Simulation summary

- CuAu-ordered GaAs0.5P0.5: r2SCAN shifted to the HSE06 gap refractive index at 589 nm (across c) 3.54, refractive index at 589 nm (along c) 3.55
- pyrargyrite Ag3SbS3 in R3c: r2SCAN+rVV10 shifted to the HSE06 gap refractive index at 589 nm (across c) 3.34, refractive index at 589 nm (along c) 3.13 [measured: refractive index = 3.084 (at 671 nm, in the basal plane, lithium light), refractive index = 2.88 (pyrargyrite, at 589 nm, along c)]
- Li3AuSe2 in Ibam: r2SCAN shifted to the HSE06 gap refractive index at 589 nm (along a) 2.56, refractive index at 589 nm (along b) 2.52, refractive index at 589 nm (along c) 2.46
- C4H14N16O2 in P-1, no. 2: r2SCAN+rVV10 shifted to the HSE06 gap refractive index at 589 nm (at 29° from a) 1.48, refractive index at 589 nm (at 37° from b) 1.83, refractive index at 589 nm (at 42° from c) 1.98
- Ba3CaTa2O9 in P-3m1, no. 164: r2SCAN shifted to the HSE06 gap refractive index at 589 nm (across c) 2.06, refractive index at 589 nm (along c) 2.04
- NaSrCrF6 in P21/c, no. 14: r2SCAN+U shifted to the HSE06 gap refractive index at 589 nm (at 43° from a) 1.47, refractive index at 589 nm (along b) 1.47, refractive index at 589 nm (at 47° from c) 1.48
- C14H13NO3S in P-1, no. 2: r2SCAN+rVV10 shifted to the HSE06 gap refractive index at 589 nm (at 46° from a) 1.72, refractive index at 589 nm (at 31° from c) 1.83, refractive index at 589 nm (at 31° from b) 1.97
- Na2CrTi2Se6 in P-1, no. 2: r2SCAN shifted to the HSE06 gap refractive index at 589 nm (at 30° from b) 2.66, refractive index at 589 nm (nearly perpendicular to the ab plane) 2.72, refractive index at 589 nm (along a) 3.80
- Rb3Hg2Br5Cl2 in I4/mmm, no. 139: r2SCAN+rVV10 shifted to the HSE06 gap refractive index at 589 nm (across c) 2.20, refractive index at 589 nm (along c) 2.19
- BiMn2InO6 in R3: r2SCAN+U shifted to the HSE06 gap refractive index at 589 nm (across c) 2.22, refractive index at 589 nm (along c) 1.89
- Na3TbDy2O6 in C2/m, no. 12: r2SCAN shifted to the HSE06 gap refractive index at 589 nm (perpendicular to the ab plane) 1.78, refractive index at 589 nm (along a) 1.88, refractive index at 589 nm (along b) 1.88
- Na2HTeSO5F3 in P21/c, no. 14: r2SCAN shifted to the HSE06 gap refractive index at 589 nm (along b) 1.59, refractive index at 589 nm (at 24° from a) 1.64, refractive index at 589 nm (at 25° from c) 1.68
- RaCu3O4 in Cmmm, no. 65: r2SCAN shifted to the HSE06 gap refractive index at 589 nm (along a) 2.68, refractive index at 589 nm (along b) 2.57, refractive index at 589 nm (along c) 1.82
- Tl3Sc(PO4)2 in P-3m1, no. 164: r2SCAN shifted to the HSE06 gap refractive index at 589 nm (across c) 2.08, refractive index at 589 nm (along c) 2.00
- Fr2TcF7 in C2/c, no. 15: r2SCAN shifted to the HSE06 gap refractive index at 589 nm (along a) 1.61, refractive index at 589 nm (along b) 1.65, refractive index at 589 nm (perpendicular to the ab plane) 1.65
- PbEu2SnTe4 in P4/mmm, no. 123: r2SCAN+rVV10 shifted to the HSE06 gap refractive index at 589 nm (across c) 4.62, refractive index at 589 nm (along c) 3.83